Sc2MnRh5B2 (P4/mbm): calculated and measured properties

Lattice constant c
- calculated, GGA-PBE: 3.084 Å
- measured: 3.059 Å (diffraction)

Volume
- calculated, r²SCAN: 13.26 Å³/atom
- calculated, GGA-PBE: 13.43 Å³/atom
- measured: 13.43 Å³/atom (diffraction)

Lattice constant a
- calculated, GGA-PBE: 9.338 Å
- measured: 9.342 Å (298 K)
- measured: 9.371 Å (diffraction)